Calculated properties

With PET-MAD-S 1.6 (machine-learned potential), we obtain for clinopyroxene magnesium metagermanate (ε_[001] = +2.4%, uniaxial) a volume of 11 Å³ per atom. Measurements on unstrained MgGeO3 (C2/c) find a volume of 10.88 Å³/atom (293 K, diffraction).
With DFT (PBEsol), we obtain for ordered Mg0.4Zn0.6O in Imm2 (+1.5% biaxial strain parallel to (010)) a volume of 12 Å³ per atom.
Calculations on hcp palladium with DFT (PBEsol) yield a volume of 15 Å³ per atom. In experiments on Pd (Fm-3m), the volume is 14.75 Å³/atom (diffraction).
Calculations on ZrTaVSi6 in P2 (ε_[010] = +1.5%, uniaxial) with PET-MAD-S 1.6 (machine-learned potential) yield a volume of 15 Å³ per atom.
With DFT (PBEsol), we obtain for ordered NiZnSb0.5As0.5 in P4mm (ε_[001] = -0.5%, uniaxial) a volume of 15 Å³ per atom.
With DFT (LDA), we obtain for SrLa in Cmmm a volume of 39 Å³ per atom.
Calculations on lead hafnate (PbHfO3) in P4mm (under an applied pressure of 4 GPa) with DFT (PBEsol) yield a volume of 14 Å³ per atom. Experiment gives PbHfO3 (Pbam) at ambient pressure a volume of 14.10 Å³/atom (100 K, diffraction).
With Tersoff (force field), we obtain for α-gallium(III) nitride (-1.5% biaxial strain parallel to (11-20)) a volume of 11 Å³ per atom. Experiment gives unstrained GaN (P63mc) a volume of 11.52 Å³/atom (diffraction).
Calculations on TiNb2Mo3Co7 in R3m with DFT (PBEsol) yield a volume of 13 Å³ per atom.
Calculations on CoNi3Si8 in Pmmm (under an applied pressure of 5 GPa) with PET-OMat-S (machine-learned potential) yield a volume of 13 Å³ per atom.
With MACE-MPA-0 (machine-learned potential), we obtain for RbFeCl3 in P6_3/mmc (-1% biaxial strain parallel to (0001)) a volume of 26 Å³ per atom.
With DFT (PBEsol), we obtain for Bi2TiAlO6 in P4/mmm (under an applied pressure of 3 GPa) a volume of 11 Å³ per atom.
Calculations on TiW2 in Fmmm with rev-vdW-DF2 yield a volume of 16 Å³ per atom.
With DFT (PBEsol), we obtain for ordered PbHf0.5Ti0.5O3 in P4/mmm a volume of 13 Å³ per atom.
With DFT (LDA), we obtain for SbAsV2O8 in P1 a volume of 11 Å³ per atom.
Calculations on germanium carbide (GeC) in P3m1 (-3% biaxial strain parallel to (0001)) with PBEsol+D3(BJ) yield a volume of 11 Å³ per atom.
Calculations on TaMo6 in Fmmm (ε_[010] = +3%, uniaxial) with DFT (PBE) yield a volume of 16 Å³ per atom.
With PET-MAD-S 1.6+D3(BJ) (machine-learned potential), we obtain for NaLiSb2F12 in R-3m a volume of 16 Å³ per atom.
Calculations on ordered Sn0.5GeSi1.5N4 in Pm with PET-MAD-S 1.6 (machine-learned potential) yield a volume of 12 Å³ per atom.
Calculations on HfGe2Si3N8 in C2 (-1% biaxial strain parallel to (001)) with DFT (r2SCAN) yield a volume of 11 Å³ per atom.
Calculations on In in Im-3m with PBE+D3 yield a volume of 27 Å³ per atom. Measurements on In (I4/mmm) find a volume of 26.14 Å³/atom (diffraction).
Calculations on In3NTe3 in P-62m with DFT (PBE) yield a volume of 28 Å³ per atom.
Calculations on Ti2W5 in Fmmm (ε_[100] = -1%, uniaxial) with PET-OMAD-S (machine-learned potential) yield a volume of 16 Å³ per atom.
Calculations on ordered ScTa0.5Nb0.5O4 in Immm with DFT (PBE) yield a volume of 12 Å³ per atom.